Computed values

Experiment gives SnO2 (P42/mnm) a volume of 11.91 Å³/atom (diffraction). With DFT (PBE), we obtain for rutile SnO2 a volume of 12.6 Å³/atom.
As measured, unstrained Zr (P63/mmc) has a volume of 23.28 Å³/atom (diffraction). With PW91, we obtain for α-Zr [P63/mmc] (+2.4% uniaxial strain along [11-20]) a volume of 23.5 Å³/atom.
Experimentally, SrMg2Sb2 (P-3m1) has a volume of 29.96 Å³/atom (diffraction). Calculations on trigonal SrMg2Sb2 [P-3m1] with PET-OMAD-S (machine-learned potential) yield a volume of 29.5 Å³/atom.
With MACE-MPA-0 (machine-learned potential), we obtain for hexagonal Ti2InB [P63/mmc] a volume of 16.0 Å³/atom.
Experiment gives LiGaGe (P63mc) a volume of 17.07 Å³/atom (diffraction). With PET-OMAD-S (machine-learned potential), we obtain for cubic LiGaGe [F-43m] a volume of 17.5 Å³/atom.
When unstrained PbS (Fm-3m) is measured, the volume is 26.15 Å³/atom (diffraction). Calculations on galena (PbS) [Fm-3m] (under biaxial strain of +1.5% in the (111) plane) with DFT (PBEsol) yield a volume of 26.0 Å³/atom.
As measured, ZrC (Fm-3m) has a volume of 12.98 Å³/atom (298 K, diffraction). With SCAN, we obtain for rock-salt ZrC [Fm-3m] a volume of 13.0 Å³/atom.
Calculations on orthorhombic PbGe3O8 [Immm] with DFT (PBEsol) yield a volume of 10.6 Å³/atom.
In the lab, IrO2 (P42/mnm) at ambient pressure shows a volume of 10.68 Å³/atom (diffraction). With r2SCAN meta-GGA, we obtain for rutile IrO2 (pressurized to 4.5 GPa) a volume of 10.5 Å³/atom.
When CdTe (F-43m) is measured, the volume is 34.01 Å³/atom (diffraction). Calculations on CdTe with DFT (PBEsol) yield a volume of 33.9 Å³/atom.
With DFT (PBE), we obtain for tetragonal TiTaRu2 [P4/mmm] a volume of 15.3 Å³/atom.
With RPBE+D3, we obtain for tetragonal MgZn2O3 [I-4m2] (+3% [001] uniaxial strain) a volume of 12.5 Å³/atom.
In the lab, ScB2 (P6/mmm) shows a volume of 10.08 Å³/atom (diffraction). With r2SCAN meta-GGA, we obtain for AlB2-type ScB2 [P6/mmm] a volume of 10.1 Å³/atom.
As measured, PbTe (Fm-3m) has a volume of 33.60 Å³/atom (diffraction). With MACE-MPA-0 (machine-learned potential), we obtain for rock-salt PbTe a volume of 35.4 Å³/atom.
In the lab, unstrained W (Im-3m) shows a volume of 15.85 Å³/atom (298 K, diffraction). Calculations on W (under biaxial strain of +1% in the (111) plane) with DFT (PBEsol) yield a volume of 15.9 Å³/atom.
When CaSi2 (P-3m1) is measured, the volume is 22.25 Å³/atom (diffraction). With DFT (PBEsol), we obtain for EuGe2-type CaSi2 [P-3m1] a volume of 20.9 Å³/atom.